| crystal | symmetry | system | functional | remark | result | experiment |
|---|---|---|---|---|---|---|
| AuNi<sub>3</sub> | P6<sub>3</sub>/mmc, #194 | - | LDA | - | density of states N(E) averaged over approximately E<sub>F</sub> ± 0.2 eV 1.917 states/eV per atom; spin polarisation in the vicinity of the Fermi level -76.64 %; largest on-site spin moment 0.505 Bohr magnetons | - |
| CoSc | Cmcm, #63 | on the lattice of YCo | GGA-PBEsol | - | density of states N(E) averaged over approximately E<sub>F</sub> ± 0.2 eV 1.034 states/eV per atom; spin polarisation in the vicinity of the Fermi level -27.24 %; largest on-site spin moment 0.659 Bohr magnetons | - |
| SnPb<sub>2</sub>HgS<sub>4</sub> | C2/m, #12 | - | TM | doubtful: it includes the strain energy of another functional's geometry | formation enthalpy -0.43 eV per atom | - |
| Rb3Nb2S11 | C2/c | on the lattice of K3Nb2S11 | r²SCAN | - | calculated smallest valence-to-conduction band gap at the same k-point 1.745 eV | - |
| In<sub>3</sub>Co<sub>4</sub>Mg | P4/mmm, #123 | - | r²SCAN | - | formation enthalpy 0.20 eV per atom | - |
| In<sub>5</sub>P<sub>3</sub>As<sub>2</sub> | C2, #5 | - | PET-MAD-S 1.6 (machine-learned potential) | - | softest optical mode frequency at q = 0 (negative if unstable) 67.46 cm-1 | - |
| CuCoRu<sub>6</sub> | Pm-3, #200 | - | GAM | - | density of states N(E) averaged over approximately E<sub>F</sub> ± 0.2 eV 1.430 states/eV per atom; spin polarisation in the vicinity of the Fermi level 8.12 %; largest on-site spin moment 1.888 Bohr magnetons | - |
| TaYMgSrO<sub>6</sub> | F-43m, #216 | - | optB86b-vdW | - | effective mass of electrons 0.87 m0 | - |
| TiRu2RhAl2 | P4mm | - | PET-OMat-S (machine-learned potential) | without LO-TO splitting | highest optical phonon frequency at Γ 356 cm-1 | - |
| tetragonal HfZrPt₂AlBi | I4̄ | -2% [001] uniaxial strain | r²SCAN | - | mean lateral strain ε<sub>lat</sub> 0.649 % | - |
| In<sub>3</sub>HgZn<sub>2</sub>Ba<sub>6</sub> | Immm, #71 | - | mBEEF | doubtful: it includes the strain energy of another functional's geometry | formation enthalpy -0.42 eV per atom | - |
| SnBa<sub>2</sub>Te<sub>5</sub> | Cm, #8 | - | PET-MAD-S 1.6 (machine-learned potential) | - | G<sub>Hill</sub> 12.42 GPa; polycrystalline Young's modulus (Hill) 31.64 GPa; Poisson's ratio (Hill) 0.273; longitudinal wave speed c<sub>L</sub> in a polycrystal 2.706 km s⁻¹; shear sound speed (polycrystalline) 1.512 km s⁻¹; Debye temperature (elastic) 147.3 K | - |
| Sn<sub>4</sub>Se<sub>3</sub>Te | Cmmm, #65 | +1.2% biaxial strain in the (010) plane | GGA-PBEsol | - | energy relative to the unstrained structure 3.484 meV/atom; average in-plane stress (σ<sub>xx</sub> + σ<sub>yy</sub>)/2 (tensile > 0) 1.671 GPa | - |
| Al<sub>2</sub>GaScO<sub>6</sub> | P-3m1, #164 | - | PBE0 | - | calculated E<sub>g</sub> 5.90 eV | - |
| Zn<sub>2</sub>Ag<sub>2</sub>Ca<sub>3</sub>P<sub>4</sub> | P-3m1, #164 | - | HSE | doubtful: it includes the strain energy of another functional's geometry | formation enthalpy -0.77 eV per atom | - |
| gallium selenide | Fm-3m, #225 | - | PBEsol+D3(BJ) | - | volume per atom 19.3 A^3/atom | GaSe (P63/mmc): volume 24.24 Å³/atom (diffraction) |